First-principles data

compound; space group; system; method; remark; result; experiment
cubic Sr2HgOsO6; Fm-3m, No. 225; -; MACE-MPA-0 (machine-learned potential); -; "elastic stiffness c11 180.0 GPa; elastic stiffness c12 83.44 GPa; elastic stiffness c44 -515.0 GPa"; -
fcc elemental tantalum; -; -; EAM (force field); doubtful: the cell is unstable against strain in DFT; "elastic stiffness c11 71.28 GPa; elastic stiffness c12 148.3 GPa; elastic stiffness c44 69.47 GPa"; -
rhombohedral CrNbCSi; R3m, No. 160; -; PET-OMat-S (machine-learned potential); -; "elastic stiffness c11 245.4 GPa; elastic stiffness c12 133.2 GPa; elastic stiffness c13 141.1 GPa; elastic stiffness c33 267.9 GPa; elastic stiffness c44 -3.75 GPa"; -
CdSnO2; P4mm; -; rev-vdW-DF2; doubtful: the cell is unstable against strain in DFT; "elastic stiffness c11 39.93 GPa; elastic stiffness c12 56.32 GPa; elastic stiffness c13 13.11 GPa; elastic stiffness c33 25.95 GPa; elastic stiffness c44 -18.57 GPa"; -
trigonal Hg2AsBr; P3m1, No. 156; -; PET-OMAD-S (machine-learned potential); -; "elastic stiffness c11 44.95 GPa; elastic stiffness c12 39.54 GPa; elastic stiffness c13 38.67 GPa; elastic stiffness c33 91.12 GPa; elastic stiffness c44 1.13 GPa"; -
rhombohedral Fe2Co3Ni3; R-3m, No. 166; -; PET-OMat-S (machine-learned potential); -; "elastic stiffness c11 304.9 GPa; elastic stiffness c12 146.7 GPa; elastic stiffness c13 86.27 GPa; elastic stiffness c33 373.6 GPa; elastic stiffness c44 20.14 GPa"; -
hexagonal Zr3Si3P8; P-6, No. 174; -; PET-OMAD-S (machine-learned potential); -; "elastic stiffness c11 112.6 GPa; elastic stiffness c12 117.0 GPa; elastic stiffness c13 38.37 GPa; elastic stiffness c33 41.31 GPa; elastic stiffness c44 -1.07 GPa"; -
D023 zirconium trialuminide; I4/mmm, No. 139; -; EAM (force field); -; "elastic stiffness c11 69.61 GPa; elastic stiffness c12 77.22 GPa; elastic stiffness c13 62.14 GPa; elastic stiffness c33 66.67 GPa; elastic stiffness c44 8.99 GPa"; C11 = 208.8 GPa (295 K), C12 = 70.5 GPa (295 K), C13 = 49.1 GPa (295 K), C33 = 208.3 GPa (295 K), C44 = 87.2 GPa (295 K)
cubic MnCo3; Pm-3m, No. 221; -; DFT (r2SCAN); doubtful; "elastic stiffness c11 135.0 GPa; elastic stiffness c12 145.1 GPa; elastic stiffness c44 85.07 GPa"; -
cubic Cu2NiSn; F-43m, No. 216; -; MACE-MPA-0 (machine-learned potential); -; "elastic stiffness c11 117.6 GPa; elastic stiffness c12 127.0 GPa; elastic stiffness c44 69.04 GPa"; -
trigonal KPrH2; P-3m1, No. 164; -; MACE-MPA-0 (machine-learned potential); -; "elastic stiffness c11 45.88 GPa; elastic stiffness c12 11.28 GPa; elastic stiffness c13 -10.76 GPa; elastic stiffness c33 18.42 GPa; elastic stiffness c44 -1.33 GPa"; -
B2 TaRu; Pm-3m; -; PET-OMat-S (machine-learned potential); doubtful: the cell is unstable against strain in DFT; "elastic stiffness c11 218.1 GPa; elastic stiffness c12 262.6 GPa; elastic stiffness c44 59.55 GPa"; -
cubic zirconium disulphide; Fm-3m, No. 225; -; optB88-vdW; -; "elastic stiffness c11 213.0 GPa; elastic stiffness c12 54.27 GPa; elastic stiffness c44 -6.83 GPa"; -
ScN; F-43m; on the lattice of GaN; DFT-PBE; doubtful; elastic stiffness c11 281.6 GPa; -
cubic cobalt metal; Im-3m, No. 229; -; DFT-PBE; doubtful: the cell is unstable against strain in DFT; "elastic stiffness c11 204.3 GPa; elastic stiffness c12 205.3 GPa; elastic stiffness c44 143.0 GPa"; -
rhombohedral sodium hexafluoroarsenate(V); R-3, No. 148; -; DFT-PBE; doubtful: the cell is unstable against strain in DFT; "elastic stiffness c11 -0.42 GPa; elastic stiffness c12 12.61 GPa; elastic stiffness c13 9.01 GPa; elastic stiffness c33 31.75 GPa; elastic stiffness c44 3.72 GPa"; -
hexagonal Pd8Ge3Si; P-6m2, No. 187; -; MACE-MPA-0 (machine-learned potential); -; "elastic stiffness c11 166.4 GPa; elastic stiffness c12 219.1 GPa; elastic stiffness c13 109.9 GPa; elastic stiffness c33 139.6 GPa; elastic stiffness c44 24.28 GPa"; -
hexagonal Sc2AlSb3; P-6m2, No. 187; -; SevenNet-l3i5 (machine-learned potential); -; "elastic stiffness c11 79.40 GPa; elastic stiffness c12 43.11 GPa; elastic stiffness c13 53.38 GPa; elastic stiffness c33 80.24 GPa; elastic stiffness c44 -14.39 GPa"; -
hexagonal common salt; P63mc, No. 186; with the lattice vectors of AgCl; DFT-PBEsol; -; "elastic stiffness c11 32.08 GPa; elastic stiffness c12 37.17 GPa; elastic stiffness c13 35.33 GPa; elastic stiffness c33 20.88 GPa; elastic stiffness c44 0.23 GPa"; -
hexagonal Mg2MoC2F; P-6m2, No. 187; -; PET-MAD-S 1.6 (machine-learned potential); -; "elastic stiffness c11 275.1 GPa; elastic stiffness c12 103.7 GPa; elastic stiffness c13 78.19 GPa; elastic stiffness c33 399.8 GPa; elastic stiffness c44 -0.44 GPa"; -
rhombohedral Li4AsF; R-3m, No. 166; -; PET-MAD-S 1.6 (machine-learned potential); -; "elastic stiffness c11 74.56 GPa; elastic stiffness c12 22.15 GPa; elastic stiffness c13 30.34 GPa; elastic stiffness c33 79.65 GPa; elastic stiffness c44 26.35 GPa"; -
cubic disilver sulfide; Fm-3m, No. 225; -; DFT-PBEsol; doubtful; "elastic stiffness c11 89.13 GPa; elastic stiffness c12 79.00 GPa; Poisson's ratio (Voigt–Reuss–Hill average) 0.443; longitudinal sound speed in the polycrystalline material 3.617 km s⁻¹"; -
CsCl-type TiRh; -; -; DFT-PBEsol; doubtful: the cell is unstable against strain in DFT; "elastic stiffness c11 160.5 GPa; elastic stiffness c12 230.7 GPa; elastic stiffness c44 66.54 GPa"; -
hexagonal LuRuB; P-62m, No. 189; -; PET-MAD-S 1.6 (machine-learned potential); -; "elastic stiffness c11 181.3 GPa; elastic stiffness c12 184.1 GPa; elastic stiffness c13 95.69 GPa; elastic stiffness c33 283.8 GPa; elastic stiffness c44 103.3 GPa"; -
Au3CdPb; P3m1; -; PET-OMAD-S (machine-learned potential); -; "elastic stiffness c11 99.25 GPa; elastic stiffness c12 98.05 GPa; elastic stiffness c13 68.09 GPa; elastic stiffness c33 105.6 GPa; elastic stiffness c44 17.59 GPa"; -
Ni2AsBr; P-4m2; -; WC; doubtful; "elastic stiffness c11 111.3 GPa; elastic stiffness c12 43.59 GPa; elastic stiffness c13 83.86 GPa; elastic stiffness c33 215.2 GPa; elastic stiffness c44 -9.82 GPa"; -
rock-salt VN; Fm-3m; -; DFT-PBE; doubtful; "elastic stiffness c11 612.5 GPa; Poisson's ratio (Voigt–Reuss–Hill average) 0.282; longitudinal sound speed in the polycrystalline material 9.277 km s⁻¹"; "VN (Fm-3m): Poisson's ratio = 0.256 (film, VRH average of measured elastic constants); VN (cubic, Fm-3m): C11 = 537 GPa (epitaxial single-crystal film on MgO(001), 2.6 um thick, SAW velocity directional variation)"
tetragonal SnMgO2; P4mm, No. 99; -; rVV10; doubtful: the cell is unstable against strain in DFT; "elastic stiffness c11 98.21 GPa; elastic stiffness c12 75.25 GPa; elastic stiffness c13 8.00 GPa; elastic stiffness c33 17.60 GPa; elastic stiffness c44 -4.87 GPa"; -
tetragonal nickel; I4/mmm, No. 139; -; EAM (force field); doubtful: the cell is unstable against strain in DFT; "elastic stiffness c11 96.97 GPa; elastic stiffness c12 154.4 GPa; elastic stiffness c13 112.9 GPa; elastic stiffness c33 250.6 GPa; elastic stiffness c44 91.65 GPa"; -
cubic K3LiO2; Pn-3m, No. 224; -; MACE-MPA-0 (machine-learned potential); -; "elastic stiffness c11 69.92 GPa; elastic stiffness c12 6.70 GPa; elastic stiffness c44 -156.2 GPa"; -
tetragonal CeAg2P2; P4/nmm, No. 129; -; MACE-MPA-0 (machine-learned potential); -; "elastic stiffness c11 64.69 GPa; elastic stiffness c12 71.55 GPa; elastic stiffness c13 67.62 GPa; elastic stiffness c33 107.7 GPa; elastic stiffness c44 -12.57 GPa"; -
beta-Sn3N4; P63/m; -; PET-OMAD-S (machine-learned potential); -; "elastic stiffness c11 151.2 GPa; elastic stiffness c12 109.3 GPa; elastic stiffness c13 68.62 GPa; elastic stiffness c33 238.1 GPa; elastic stiffness c44 -15.90 GPa"; -